First-principles data

We ran TM on Mo3S5Te (P3m1, #156) (remark: doubtful: it includes the strain energy of another functional's geometry) and found that its ΔE_f is -0.61 eV per atom.

We ran DFT-PBEsol on NbWTi2O8 (C222, #21) and found that its ΔE_f is -2.67 eV per atom.

We ran DFT-r2SCAN on Ga5N2As3 (R3m, #160) and found that its ΔE_f is -0.20 eV per atom.

We ran DFT-HSE06 on Hf2VIn (P4/mmm, #123) (remark: doubtful: it includes the strain energy of another functional's geometry) and found that its ΔE_f is -0.13 eV per atom.

When NiTiO3 (R-3, #148) is calculated with DFT-r2SCAN, the ΔE_f is -2.50 eV per atom. Experiment gives NiTiO3 (trigonal) a formation enthalpy of -2.4918 eV/atom (298 K).

We ran DFT-r2SCAN on Zn2CdO3 (Cmc2_1, #36) and found that its ΔE_f is -1.48 eV per atom.

When ordered Cs0.25K0.25Na0.5MgAs (I4mm, #107) is calculated with DFT-HSE06, the ΔE_f is -0.73 eV per atom.

We ran optB88-vdW on Au2CoSn (P4/mmm) (remark: doubtful: it includes the strain energy of another functional's geometry) and found that its ΔE_f is 0.30 eV per atom.

We ran rMS-RPBEl on Au2SnSb (P4/mmm, #123) and found that its ΔE_f is -0.15 eV per atom.

We ran DFT-HSE06 on SiSe2 (C2/c) and found that its ΔE_f is -0.26 eV per atom. Measurements on SiSe2 (Ibam) find a formation enthalpy of -180 kJ/mol (298 K, thermochemical tables).

We ran RPA@r2SCAN on rock-salt GaP (Fm-3m, #225) and found that its ΔE_f is -0.04 eV per atom. In experiments on GaP (F-43m), the formation enthalpy is -103.8 kJ/mol (from red phosphorus).

We ran MACE-MPA-0 (machine-learned potential) on SrAgO2 (Cmmm, #65) and found that its ΔE_f is -1.57 eV per atom.

We ran DFT-r2SCAN on Pd8CuAgIn6 (I4/mmm, #139) and found that its ΔE_f is -0.46 eV per atom.

When MgSn2Se3 (Immm, #71) is calculated with DFT-r2SCAN, the ΔE_f is -0.71 eV per atom.

We ran optPBE-vdW on V6Ga2C (I4/mmm) and found that its ΔE_f is -0.28 eV per atom.

We ran DFT (LDA) on Sc6LuGaO (F-43m) (remark: doubtful: it includes the strain energy of another functional's geometry) and found that its ΔE_f is -0.80 eV per atom.

We ran DFT-r2SCAN on In4ZrTe4 (P-1, #2) and found that its ΔE_f is -0.51 eV per atom.

When MgCuAlTe3 (Cm, #8) is calculated with DFT-r2SCAN, the ΔE_f is -0.61 eV per atom.

When TaIr2 (Cmmm, #65) is calculated with DFT-r2SCAN, the ΔE_f is -0.72 eV per atom.

When Th3P4-type La3S4 is calculated with MACE-MPA-0 (machine-learned potential), the ΔE_f is -2.21 eV per atom. Experimentally, it has a formation enthalpy of -401 kcal/mol (298 K).

We ran PET-OMat-S (machine-learned potential) on Y2PdCu3Ga4 (P-4m2, #115) and found that its ΔE_f is -0.53 eV per atom.

We ran vdW-DF3-opt2 on V2ReS6 (Cm, #8) and found that its ΔE_f is -1.03 eV per atom.

We ran r2SCAN+SOC on Ta4Mo3Ir (Pmmm, #47) and found that its ΔE_f is -0.37 eV per atom.

We ran DFT (LDA) on Nb3Au2 (I4/mmm, #139) (remark: doubtful: it includes the strain energy of another functional's geometry) and found that its ΔE_f is -0.18 eV per atom.

We ran OFR2 on VCrGaC (P6_3mc, #186) (remark: doubtful: it includes the strain energy of another functional's geometry) and found that its ΔE_f is -0.36 eV per atom.

When Pb5Ge3O8 (I4mm, #107) is calculated with DFT (LDA) (remark: doubtful: it includes the strain energy of another functional's geometry), the ΔE_f is -1.31 eV per atom.

We ran r2SCAN+D3(BJ) on ordered Hf0.5Zr0.5Se1.75Te0.25 (Cm, #8) and found that its ΔE_f is -1.49 eV per atom.

When ordered Hg0.6Cd0.4S (R3m, #160) is calculated with r2SCAN+rVV10, the ΔE_f is -0.36 eV per atom.

We ran DFT-r2SCAN on MoGa (Pnma, #62) and found that its ΔE_f is 0.13 eV per atom.

We ran DFT (LDA) on MnPt5Sb (P4/mmm, #123) and found that its ΔE_f is -0.25 eV per atom.

We ran TM on CaZnOS (P6_3mc, #186) and found that its ΔE_f is -1.91 eV per atom.

When AgNi2InSb (P3m1, #156) is calculated with DFT-PBEsol, the ΔE_f is -0.14 eV per atom.